Compound; Symmetry; System; Method; Remark; Result; measured
iridium; -; P = 7.5 GPa; PBEsol; -; "lattice constant a 3.807 Å; density 23.15 g/cm³; mean distance to the nearest neighbour 2.692 Å; shortest distance from Ir to its first shell of neighbours 2.692 Å; longest distance from Ir to its first shell of neighbours 2.692 Å; change in volume -1.831 %"; "Ir (Fm-3m) at ambient pressure: density = 22420 kg/m³ (at STP); Ir (fcc, Fm-3m) at ambient pressure: a = 3.839 Å (298 K)"
IrRh; P4/mmm, No. 123; -; LDA; -; "transverse speed of sound in a polycrystal 3.458 km/s; elastic Debye temperature 479.6 K"; -
NbMo2B6; R-3m, No. 166; -; PBE; -; volume 9.0 Å³/atom; -
B1 yttrium monosulfide; -; -; PBEsol; -; resistivity at 300 K 19.6 μΩ cm; -
Zr2Ag; I4/mmm, No. 139; ε_biax = -0.75% in the (001) plane; EAM (force field); doubtful: it relaxed to a cell whose proportions differ from the given one's by over 8%; volume 21.4 Å³/atom; unstrained Zr2Ag (I4/mmm): volume = 21.08 Å³/atom (diffraction)
MoAu; Pm-3m; -; LDA; -; "density of states within about 0.4 eV of the Fermi level 1.361 states/eV per atom; energy of mixing from Mo and Au in the Im-3m structure 540.4 meV/atom"; -
rock-salt barium sulfide; Fm-3m, No. 225; ε_biax = +1.5% in the (111) plane; PBEsol; -; electron effective mass 0.43 m_e; -
β-cristobalite silica; I-42d, No. 122; -; BKS (force field); doubtful; energy relative to the P3121 structure 84.00 meV/atom; -
ScInN2; P4/mmm; -1% biaxial strain in the (001) plane; PBEsol; -; "lattice constant a 3.181 Å; lattice constant c 4.639 Å; density 6.641 g/cm³; mean distance to the nearest neighbour 2.250 Å; shortest distance from N to its first shell of neighbours 2.250 Å; longest distance from N to its first shell of neighbours 2.320 Å"; -
antifluorite sodium sulfide; -; -; PBEsol; -; static dielectric constant 6.8; static permittivity = 5
zinc-blende AlAs; F-43m; +0.8% biaxial strain in the (111) plane; PET-MAD-S 1.6 (machine-learned potential); -; "mean lattice thermal conductivity at 300 K 87.90 W/(m K); lattice thermal conductivity across the c axis at 300 K 87.42 W/(m K); lattice thermal conductivity along the c axis at 300 K 88.86 W/(m K); mean lattice thermal conductivity at 300 K with a single isotope of each element 87.90 W/(m K)"; "unstrained AlAs (F-43m): thermal conductivity = 91 W/(m K) (300 K, handbook value); unstrained AlAs (sphalerite, F-43m): thermal conductivity = 84 W/(m K) (300 K); unstrained AlAs (zincblende, F-43m): thermal conductivity = 0.91 W/(cm K) (300 K)"
RuRhNiAl3; P4mm, No. 99; -; PBEsol; -; formation energy -0.83 eV/atom; -